Simulation summary

1. Ta3C3SeCl (R-3m): HSE06 calculated bandgap energy 0.00 eV
2. CaMgSn₂N₄ (calcium magnesium tin nitride) (R3̄m): HSE06 calculated bandgap energy 2.88 eV
3. Li4CaAs2 (R-3m): HSE06 calculated bandgap energy 1.55 eV
4. Cs₂SiF₆ (cesium fluorosilicate) (Fm3̄m): HSE06 calculated bandgap energy 9.32 eV
5. MgSiF6 (R-3): GW (G0W0@r2SCAN) calculated bandgap energy 13.75 eV
6. NaBaFeF₅ (sodium barium iron fluoride) (I4/mmm): r2SCAN calculated bandgap energy 0.95 eV
7. AlGeTe (P3̄m1): HSE06 calculated bandgap energy 1.28 eV
8. MnThO₃ (manganese thorium oxide) (Pnma): r2SCAN+U calculated bandgap energy 3.20 eV
9. Bi3O4Cl (C2/c): PBE calculated bandgap energy 2.45 eV; vs experimental value: optical gap = 2.79 eV (at an unstated temperature, on a powder)
10. SrFeInO₄ (strontium iron indium oxide) (R3m): r2SCAN+U calculated bandgap energy 1.92 eV
11. CaCrF5 (C2/c): r2SCAN calculated bandgap energy 2.84 eV
12. TlCuThSe₃ (thallium copper thorium selenide) (Cmcm): DD-r2SCANH with spin-orbit coupling calculated bandgap energy 2.76 eV